First-principles data

PdPt3Ni6 (Pm) by MACE-MPA-0 (machine-learned potential) → average volume per atom 13.0 Å^3/atom
Ba3Zn2Sn3Pb (Cm, no. 8) by PET-OMAD-S (machine-learned potential) → average volume per atom 32.0 Å^3/atom
La2FeCoSn2N2 (P-4m2, no. 115) by GGA-PBEsol → average volume per atom 17.7 Å^3/atom
Ag8Zn2Ga (C2/m, no. 12) by r2SCAN meta-GGA → average volume per atom 16.6 Å^3/atom
InGa2N2As (Imm2, no. 44) by r2SCAN meta-GGA → average volume per atom 16.0 Å^3/atom
Pb2Ti3O8 (C2/m, no. 12) by r2SCAN meta-GGA → average volume per atom 13.9 Å^3/atom
Ca2MgO3 (Immm, no. 71) by rigid-ion Morse (force field) → average volume per atom 12.3 Å^3/atom
BaHOBr (Pnma, no. 62) by r2SCAN meta-GGA → average volume per atom 21.9 Å^3/atom
Al5GaSi6P6 (Cm) by r2SCAN+D4 → average volume per atom 20.3 Å^3/atom
Ir3Fe2Ni2 (Cmcm, no. 63) by PET-OMat-S (machine-learned potential) → average volume per atom 12.8 Å^3/atom
Mg2PtPd3 (Cmmm, no. 65) by r2SCAN meta-GGA → average volume per atom 15.4 Å^3/atom
V2MoAu (P4/mmm, no. 123) by PET-OMat-S (machine-learned potential) → average volume per atom 15.1 Å^3/atom
SnGe3S2Se2 (Cm, no. 8) by GGA-PBEsol → average volume per atom 21.6 Å^3/atom
Y2CoIr2Rh (C2/m, no. 12) by GGA-PBEsol → average volume per atom 16.6 Å^3/atom
CmCdO2 (P4/mmm, no. 123) by HSE06 hybrid DFT → average volume per atom 15.2 Å^3/atom
CrB-type NbB by r2SCAN meta-GGA → average volume per atom 11.4 Å^3/atom; vs experimental value: volume = 11.39 Å³/atom (diffraction)
FePd2Au (P4/mmm, no. 123) by EAM (force field) → average volume per atom 14.5 Å^3/atom
Zn2Si2PSb3 (C2, no. 5) by PBEsol+D3(BJ) → average volume per atom 24.4 Å^3/atom
SrPb4Se5 (Immm) by GGA-PBEsol → average volume per atom 28.7 Å^3/atom
AlN (P42/mnm, no. 136) by PET-OMat-S (machine-learned potential) → average volume per atom 11.1 Å^3/atom; vs experimental value: AlN (P63mc): volume = 10.43 Å³/atom (diffraction)
Ti4NO (I41md, no. 109) by GGA-PBEsol → average volume per atom 12.0 Å^3/atom
Ti2TaZn6 (P6/mmm, no. 191) by r2SCAN+SOC → average volume per atom 14.9 Å^3/atom
Y7Pt2Se2 (Imm2, no. 44) by GGA-PBEsol → average volume per atom 24.5 Å^3/atom
Mg2Zr2Zn (I4/mmm, no. 139) by GGA-PBEsol → average volume per atom 20.1 Å^3/atom
AlSc2InN4 (P2/m, no. 10) by GGA-PBEsol → average volume per atom 10.9 Å^3/atom
In2Ga2AlAs5 (I-4m2, no. 119) by HSE06 hybrid DFT → average volume per atom 25.0 Å^3/atom
Hf3Ir3GaGe2 (P-62m) by r2SCAN meta-GGA → average volume per atom 16.4 Å^3/atom
Sr2AlInBi4 (Pmma, no. 51) by GGA-PBEsol → average volume per atom 29.2 Å^3/atom
Rh3Ni4 (I4/mmm, no. 139) by r2SCAN meta-GGA (remark: doubtful) → average volume per atom 12.2 Å^3/atom
Mg6IrPd2 (P-3m1, no. 164) by r2SCAN meta-GGA → average volume per atom 17.1 Å^3/atom
Pd4AsN7 (R3, no. 146) by PET-MAD-S 1.6 (machine-learned potential) → average volume per atom 12.1 Å^3/atom
AlNbO4 (C2/c) by r2SCAN meta-GGA → average volume per atom 9.5 Å^3/atom